{"formula": "C18H33N3O5", "sg": "P1, #1", "xc": "r2SCAN+rVV10 shifted to the HSE06 gap", "refractive index extrapolated to infinite wavelength": 1.58, "optical dielectric constant": 2.48, "refractive index at 589 nm": 1.59, "Δn(λ → ∞)": 0.078, "birefringence (λ = 589 nm)": 0.085, "Abbe value": 58}
{"formula": "Ba2MgH6 (barium magnesium hydride)", "sg": "P-3m1, #164", "xc": "r2SCAN shifted to the HSE06 gap", "refractive index extrapolated to infinite wavelength": 2.05, "optical dielectric constant": 4.21, "refractive index at 589 nm": 2.13, "Δn(λ → ∞)": 0.023, "birefringence (λ = 589 nm)": 0.037, "Abbe value": 17}
{"formula": "C8H11N4NaO8", "sg": "P-1, #2", "xc": "r2SCAN+rVV10 shifted to the HSE06 gap", "refractive index extrapolated to infinite wavelength": 1.68, "optical dielectric constant": 2.83, "refractive index at 589 nm": 1.71, "Δn(λ → ∞)": 0.308, "birefringence (λ = 589 nm)": 0.340, "Abbe value": 30}
{"formula": "thallium indium sulfide (TlInS2)", "sg": "R-3m, #166", "xc": "r2SCAN shifted to the HSE06 gap", "refractive index extrapolated to infinite wavelength": 2.93, "optical dielectric constant": 8.56, "refractive index at 589 nm": 3.36, "Δn(λ → ∞)": 0.317, "birefringence (λ = 589 nm)": 0.617, "direct absorption onset at α = 1 μm⁻¹ [eV]": 2.05, "measured": "TlInS2 (C2/c): refractive index 2.7 (at 700 nm, in the basal plane, 300 K, reflection and transmission), electronic permittivity 6.55 (in the basal plane, 300 K, Wemple-DiDomenico fit to the visible and near-infrared index)"}